Calculated properties

PbSn3O8 in Cmmm, neutral Sn vacancy (site 2 of 2), 24-atom simulation cell by B3LYP -> theoretical widest gap near the Fermi level 0.618 eV, theoretical gap between filled and empty levels 0.000 eV, net spin moment of the cell 4 μB, largest spin moment on one atom 0.563 μB
ZnTlGaO4 in R3m, neutral antisite Ga on the Tl sublattice, 28-atom simulation cell by HSE06@PBE -> theoretical widest gap near the Fermi level 1.630 eV, theoretical gap between filled and empty levels 1.630 eV
cubic Na3SbSe4 in I-43m by DFT-PBEsol -> theoretical widest gap near the Fermi level 1.056 eV, theoretical gap between filled and empty levels 0.879 eV
alumina (Al2O3) in R3m, Ga dopant on an Al site (5-fold site), substituted fraction x = 1/14 by HSE06@PBE -> theoretical widest gap near the Fermi level 5.769 eV, theoretical gap between filled and empty levels 5.769 eV [experiment: undoped Al2O3 (phase not stated): band gap = 8.7 eV]
Ba2TiSnO6 in Amm2 by DFT-PBE -> theoretical widest gap near the Fermi level 2.234 eV, theoretical gap between filled and empty levels 2.234 eV
Mo4SeTe7 in Pm by rev-vdW-DF2 -> theoretical widest gap near the Fermi level 0.656 eV, theoretical gap between filled and empty levels 0.656 eV
kesterite CZTS, Li dopant on a Zn site, substituted fraction x = 1/4 by DFT-PBEsol -> theoretical widest gap near the Fermi level 0.300 eV, theoretical gap between filled and empty levels 0.000 eV
Cu2GaAlO4 in C2/m, neutral O vacancy (next to 3 Al and 1 Cu), 32-atom simulation cell, +2.4% equibiaxial strain parallel to (10-10) by LDA+U -> theoretical widest gap near the Fermi level 1.097 eV, theoretical gap between filled and empty levels 1.097 eV [experiment: undoped CuAl0.5Ga0.5O2 (alloy, R-3m): band gap = 2.84 eV (optical absorption)]
BN, C substituting for N in a sheet, 11.1% C by HSE06@PBE -> theoretical widest gap near the Fermi level 3.235 eV, theoretical gap between filled and empty levels 1.715 eV, net spin moment of the cell 1 μB, largest spin moment on one atom 0.182 μB
WMoS4, sheet by DFT-HSE06 -> theoretical widest gap near the Fermi level 2.281 eV, theoretical gap between filled and empty levels 2.281 eV
Sc2Ti2O7 in C2/m by DFT-r2SCAN -> theoretical widest gap near the Fermi level 4.162 eV, theoretical gap between filled and empty levels 4.162 eV
SnSi2O6 in C2, neutral O vacancy (site 2 of 3), 36-atom cell by HSE06@PBE -> theoretical widest gap near the Fermi level 4.287 eV, theoretical gap between filled and empty levels 4.287 eV